- yttrium monochloride (Pm3̄m, No. 221): rev-vdW-DF2 V/N 20.3 Å^3/atom
- Ag1 La1 Pb5 (P4/mmm, No. 123): GGA-PBEsol V/N 28.7 Å^3/atom
- ordered SnS₁.₂₅Se₀.₇₅ (P3m1, No. 156): PBE+D3(BJ) V/N 23.6 Å^3/atom
- ordered Zr₀.₂Ti₀.₈N (Immm, No. 71), at a pressure of 1.5 GPa: GFN1-xTB (tight binding) V/N 9.3 Å^3/atom
- LaYO3 (P-3m1), -1.5% biaxial strain in the (0001) plane: GGA-PBEsol V/N 14.4 Å^3/atom
- ordered Hf₀.₅Zr₀.₅N (C2, No. 5): GGA-PBEsol V/N 11.6 Å^3/atom
- C1 N2 Ta3 (Imm2, No. 44): GGA-PBEsol V/N 11.5 Å^3/atom
- Zr6PtZn (Pm-3): GGA-PBEsol V/N 19.7 Å^3/atom
- B2 In1 N3 (Cmc2₁, No. 36), +0.75% (100) biaxial strain: PET-OMAD-S (machine-learned potential) V/N 8.4 Å^3/atom
- hafnium orthosilicate (P2₁, No. 4): MACE-MPA-0 (machine-learned potential) V/N 10.4 Å^3/atom; vs experimental value: HfSiO4 (I41/amd): volume = 10.73 Å³/atom (diffraction)
- germanium monosulfide (F4̄3m, No. 216), at a pressure of 2 GPa: MACE-MPA-0 (machine-learned potential) V/N 27.6 Å^3/atom; vs experimental value: GeS (Pnma) at ambient pressure: volume = 20.48 Å³/atom (diffraction)
- ordered SnSi₁.₅Ge₀.₅Sb₄ (Pm, No. 6): PET-MAD-S 1.6 (machine-learned potential) V/N 31.7 Å^3/atom
- Ge1 I5 La3 (P1̄, No. 2): PET-OMAD-S (machine-learned potential) V/N 38.8 Å^3/atom
- ordered Cd₀.₂Mg₀.₈O (I4̄m2, No. 119): GGA-PBEsol V/N 12.7 Å^3/atom
- ordered Cd₀.₅Zn₀.₅Ga₂O₄ (F4̄3m, No. 216), under uniaxial strain of +2.4% in the [110] direction: SCAN V/N 11.0 Å^3/atom
- B20 RuGe, +1.5% (001) biaxial strain: GGA-PBEsol V/N 14.3 Å^3/atom
- ordered BeIr₂Ga₀.₅Al₀.₅ (R3̄m, No. 166), -0.8% (0001) biaxial strain: GGA-PBEsol V/N 12.1 Å^3/atom
- Al3 C5 Hf3 (P6₃/mmc, No. 194), +1% (0001) biaxial strain: r²SCAN V/N 12.1 Å^3/atom
- Fe1 Mn1 Pd1 Pt1 (Cmmm, No. 65), +1% (001) biaxial strain: GGA-PBEsol V/N 14.0 Å^3/atom
- ordered HgS₀.₅Se₀.₅ (P4̄m2, No. 115): PET-MAD-S 1.6+D3(BJ) (machine-learned potential) V/N 27.5 Å^3/atom
- Co1 F1 O4 Se1 (C2/c, No. 15): PBE+U V/N 13.1 Å^3/atom
- Pt3 Re1 S6 Se2 (P2/m, No. 10): PBE+D3(BJ) V/N 18.2 Å^3/atom
- Ag8 Au1 In2 Sb1 (Amm2, No. 38): MACE-MPA-0 (machine-learned potential) V/N 19.6 Å^3/atom
- HfMoN2 (P3m1): MACE-MPA-0 (machine-learned potential) V/N 11.0 Å^3/atom
- Ba1 O8 P2 Sr2 (R3̄m, No. 166): GGA-PBE V/N 13.9 Å^3/atom
- hcp indium: RPBE V/N 29.4 Å^3/atom; vs experimental value: In (I4/mmm): volume = 25.49 Å³/atom (diffraction)
- BaHfN2 (R3m): r²SCAN V/N 19.8 Å^3/atom
- HgZn4Se4Te (Imm2), +1.2% biaxial strain in the (001) plane: Stillinger-Weber (force field) V/N 25.2 Å^3/atom
- LiMg2Pt (Fm-3m), -1% biaxial strain in the (111) plane: LDA V/N 15.3 Å^3/atom
- C40 HfSn₂: r²SCAN V/N 22.3 Å^3/atom
- ordered Mg₀.₅Zn₀.₅Se (Cm, No. 8), under uniaxial strain of +1.2% in the [001] direction: PET-OMat-S (machine-learned potential) V/N 25.4 Å^3/atom
- Ni3Cu3Sn2 (Pm), +1.5% uniaxial strain along [001]: MACE-MPA-0 (machine-learned potential) V/N 13.6 Å^3/atom